Sn2Pd8Pt in Immm, no. 71, (001) slab, 17.8 Å thick
functional: HISS
calculated Eg: 0.00 eV

rock-salt TiN in Fm-3m
functional: optPBE-vdW
volume per atom: 9.7 Å3/atom
experiment: volume = 9.51 Å³/atom (diffraction)

Y6SbP2S3 in P-1, no. 2, Se_S defect (site 2 of 2), 1 out of 9
functional: DFT (r2SCAN)
lattice constant a: 4.033 Å
lattice parameter b: 8.111 Å
c: 9.026 Å
average distance from the dopant site to its 6 nearest neighbors: 2.943 Å
change in average atomic volume: 0.681 %

TiZnBaSe4 in P4/nbm, no. 125
functional: r2SCAN+D3(BJ)
volume per atom: 29.1 Å3/atom

Sn3InLa3 in C2/m, no. 12, (100) slab, 11.4 Å thick
functional: hybrid DFT (HSE06)
work function Φ: 3.13 eV

AlMo in Fd-3m, no. 227
functional: r2SCAN+SOC
density of states within about 0.2 eV of the Fermi energy: 0.240 states/eV per atom

ReRb2I6 in Fm-3m, no. 225
functional: DFT (PBEsol)
remark: not the ground state
heat of formation: -0.85 eV per atom

ScCoCuIn in F-43m, neutral Co-on-In antisite, 32-atom cell
functional: DFT (PBEsol)
density of states within about 0.4 eV of the Fermi energy: 0.786 states/eV per atom

MgPd3Au12 in P4/mmm
functional: DFT (r2SCAN)
lattice constant a: 4.094 Å
c: 16.14 Å

LaPd in P21/m
functional: hybrid DFT (HSE06)
density of states within about 0.4 eV of the Fermi energy: 0.621 states/eV per atom

Ga3Pd2RhMg3 in P-62m, no. 189, neutral Rh_Ga defect, 27-atom supercell, referenced to the pure elements
functional: MS0
remark: doubtful: it includes the strain energy of another functional's geometry
energy of formation: 0.95 eV

IrCs4SO3 in Cm, no. 8
functional: SevenNet-0 (machine-learned potential)
heat of formation: -1.08 eV per atom